GGA-PBEsol run on Nb₂O₅ (niobium pentoxide) [Pmm2], +0.8% equibiaxial strain in (010) finished: energy difference ΔE with respect to the unstrained lattice = 2.106 meV/atom, mean in-plane stress σ∥ (positive = tensile) = 3.752 GPa
GLLB-SC run on HfTi2GeO8 [Imm2], on the lattice of HfSn2GeO8 finished: theoretical lowest direct band-gap energy E_dir = 3.103 eV
GGA-PBEsol run on VNi₃ [I4/mmm], constrained to the VPd₃ lattice finished: magnetic moment = 0.00 μB/atom
LDA run on TiO2(B) [C2/m], +1.2% uniaxial strain along [010] finished: average volume per atom = 11.6 Å3/atom; vs experiment: unstrained TiO2 (P42/mnm): volume = 10.41 Å³/atom (diffraction)
r²SCAN run on MoC [P63/mmc] finished: average volume per atom = 11.9 Å3/atom
GGA-PBE run on SnGe [P6₃mc], uniaxial strain ∥ [112̄0]: +1.6%, transverse dimensions constant (remark: without LO-TO splitting) finished: highest-frequency Γ mode without LO–TO splitting = 218 1/cm
LDA run on ZrCo2 [Fd-3m] finished: average volume per atom = 12.8 Å3/atom; vs experiment: volume = 13.89 Å³/atom (diffraction)
GGA-PBEsol run on Ti₄Si₃Ge [P2/m], +2.4% (001) biaxial strain, out-of-plane dimension fixed finished: theoretical Eg = 0.00 eV
GGA-PBE run on Ba₂CdHgS₄ [Pmn2₁] (remark: doubtful: it includes the strain energy of another functional's geometry) finished: formation energy from the elements = -1.25 eV/atom
PW91 run on Ga₃Al₅As₈ [P3m1], P3m1 atomic arrangement with 12% mixed pairs (remark: doubtful: it includes the strain energy of another functional's geometry) finished: total energy minus that of the P3m1 configuration in which 25% of pairs are unlike = -0.411 meV/atom
r2SCAN+rVV10 run on InGaSe₂ [R3m] finished: lowest optical-branch frequency at the BZ center (negative for an imaginary mode) = 45.92 1/cm
SevenNet-0 (machine-learned potential) run on Ba₂ZrTiO₆ [Fm3̄m] finished: lowest optical-branch frequency at the BZ center (negative for an imaginary mode) = 88.70 1/cm
GGA-PBEsol run on CuMg₄As₃ [P6̄m2], under an applied pressure of 6 GPa finished: density of states N(E) averaged over approximately EF ± 0.2 eV = 0.272 states/eV per atom
GGA-PBE run on Be₃In [P6̄m2] (remark: doubtful: it includes the strain energy of another functional's geometry) finished: formation energy from the elements = 0.70 eV/atom
GGA-PBEsol run on Ga5AlN6 [P3m1] finished: average volume per atom = 11.2 Å3/atom
GGA-PBEsol run on Zn₂Al₂O₅ [P6₃/mmc], under an applied pressure of 4 GPa finished: average volume per atom = 10.0 Å3/atom